Simulation summary

Crystal & Symmetry & Theory & Result & experimental value \\
\hline
SrCd2O3 & R3m & r²SCAN & formation energy per atom -1.7 eV atom⁻¹ & - \\
2H-silicon carbide & - & an independent-particle absorption spectrum (r2SCAN+rVV10, shifted to HSE06's gap) & birefringence value (Δn) at λ = 589 nm 0.065; index of refraction n for 589 nm light 2.57; computed absorption onset relative to the band gap 2.56 eV & refractive index = 2.6686 (2H, at 500 nm); SiC (α (4H or 6H)): size of the birefringence = 0.043 (single crystal, at 589 nm) \\
rhombohedral K2PbSnO3 & R3m & PBEsol, harmonic & lowest zone-centre optic phonon wavenumber calculated with PBEsol (negative when imaginary) -103 cm⁻¹; PBEsol maximum zone-center phonon frequency without the nonanalytic term 672 cm⁻¹; lowest cell-doubling zone-boundary phonon frequency from PBEsol (imaginary frequencies given as negative) -104 cm⁻¹; PBEsol frequency of the most unstable phonon mode (negative, or 0 if no mode is unstable) -104 cm⁻¹; PBEsol highest phonon frequency ω_max 704 cm⁻¹ & - \\
cubic BiRhTe & P213 & r²SCAN & ε_inf 32.73; wavenumber of the lowest optical phonon at the Γ point 74 cm⁻¹; maximum phonon frequency ω_max at Γ (with NAC) 209 cm⁻¹; mean infrared-active phonon frequency 125 cm⁻¹ & - \\
monoclinic Na3Cu4S4 & P2/m & GGA-PBEsol & average volume per atom 17 Å³/atom & Na3Cu4S4 (Pbam): volume = 17.96 Å³/atom (diffraction) \\
tetragonal zinc sulfate & I-4 & r2SCAN, with polar phonons by Feynman's polaron & electron large-polaron effective mass 1.022 m0 & - \\
YCd2SbO6 & R3 & r²SCAN & hole effective mass in the heaviest direction 4.27 m0; hole density-of-states effective mass 6.17 m0; energy separation to the next band at the valence band maximum 0.00 eV; smallest energy separation to the next band among states near the valence band maximum 0.00 eV & - \\
orthorhombic HfTi2Sb & Cmcm & the learned potential PET-MAD, at its own relaxed structure and not DFT's & equilibrium volume predicted by a machine-learned interatomic potential 18.88 Å³/atom; energy of formation from structural optimisation using only a machine-learning force field -0.392 eV atom⁻¹; energy relative to competing phases after MLIP-only relaxation 57 meV per atom & - \\
alpha-titanium nitride bromide & - & LDA & average volume per atom 17 Å³/atom & volume = 18.26 Å³/atom (diffraction) \\
WMnP2 & P63/mmc & r²SCAN & mass density 8.94 g/cm3; E_coh per atom 5.01 eV atom⁻¹; density of states at the Fermi level 0.428 per eV per atom & - \\
tetragonal Mn2ZnGa & I4/mmm & r²SCAN & mass density 7.24 g/cm3 & - \\
tetragonal Cs2CaBr4 & I4/mmm & r2SCAN+rVV10 & magnetic moment 0.0 μB per atom & - \\